Compound & Space group & experiment & Theory & Remark & Cell volume per atom [Å3/atom] \\
\hline
ScAlGe & Cmcm & - & PET-MAD-S 1.6 (machine-learned potential) & - & 18 \\
orthorhombic ScIn$_{2}$N$_{3}$ & Immm & - & DFT-HSE06 & - & 12 \\
orthorhombic ZrNiPt$_{7}$ & Fmm2 & - & EAM (force field) & - & 15 \\
RuZn3 & I4/mmm & volume 13.80 Å³/atom (293 K, diffraction) & DFT-PBEsol & - & 13 \\
Nb3W & R-3m & - & PET-MAD-S 1.6 (machine-learned potential) & - & 17 \\
monoclinic NiPdPt$_{6}$Ge$_{4}$ & Pm & - & SOGGA & doubtful: it relaxed to a cell whose proportions differ from the given one's by over 8% & 15 \\
triclinic Zr$_{8}$OsRu & P-1 & - & BEEF-vdW & - & 21 \\
orthorhombic ZnGePAs & I2$_{1}$2$_{1}$2$_{1}$ & - & DFT-PBEsol & - & 21 \\
tetragonal ZrCoNi$_{6}$ & P4/mmm & - & DFT-r2SCAN & - & 12 \\
orthorhombic RbKCdSn & Amm2 & - & SOGGA & - & 38 \\
MgY6Ru5 & Immm & - & DFT-r2SCAN & - & 20 \\
rhombohedral HfZr$_{2}$NbN$_{4}$ & R-3m & - & PET-OMat-S (machine-learned potential) & - & 12 \\
monoclinic TiMo$_{2}$Si$_{5}$Ge & C2 & - & PET-OMat-S (machine-learned potential) & - & 14 \\
Sb4O7 & P-1 & - & DFT-r2SCAN & - & 15 \\
Tl2VF6 & Fm-3m & - & DFT-r2SCAN & - & 17 \\
orthorhombic Pd$_{5}$AuInSb & Amm2 & - & DFT-HSE06 & - & 16 \\
rhombohedral In$_{4}$GaAs$_{3}$Sb$_{2}$ & R3m & - & MACE-MPA-0 (machine-learned potential) & - & 31 \\
orthorhombic Sn$_{3}$Si$_{2}$ & Imma & - & PET-OMAD-S (machine-learned potential) & - & 28 \\
tetragonal Hf$_{4}$FeSi & P4/mcc & - & DFT-r2SCAN & - & 19 \\
orthorhombic Ag$_{4}$Al$_{3}$ & Immm & - & DFT-PBEsol & - & 16 \\
monoclinic CdAl$_{4}$SbAs$_{3}$Se & Pm & - & DFT-PBEsol & - & 25 \\
rhombohedral CdHg$_{3}$Se$_{3}$S & R3m & - & PET-MAD-S 1.6 (machine-learned potential) & - & 29 \\
SnI2O6F2 & P21 & volume 14.82 Å³/atom (293 K, diffraction) & HSE06+D3 & - & 15 \\
orthorhombic CaPd$_{2}$Sn & Pna2$_{1}$ & - & DFT-r2SCAN & - & 21 \\
cubic IrPTe & P2$_{1}$3 & - & DFT-HSE06 & - & 18 \\
trigonal TiP$_{2}$O$_{6}$F$_{2}$ & P-3 & - & r2SCAN+D3(BJ) & - & 13 \\
monoclinic NbMoB & P2$_{1}$/m & - & DFT-PBEsol & - & 13 \\
rhombohedral Sr$_{3}$Ta$_{2}$O$_{8}$ & R-3m & - & AM05 & - & 16 \\
PtCoAl3 & P21/m & - & DFT-PBEsol & - & 15 \\
hexagonal YAgAl & P-6m2 & - & DFT-r2SCAN & - & 22 \\
monoclinic BaSeP$_{2}$O$_{8}$ & C2/m & - & BLYP+D3 & - & 14 \\
hexagonal Hf$_{2}$NiAsP & P6$_{3}$/mmc & - & DFT-PBEsol & - & 16 \\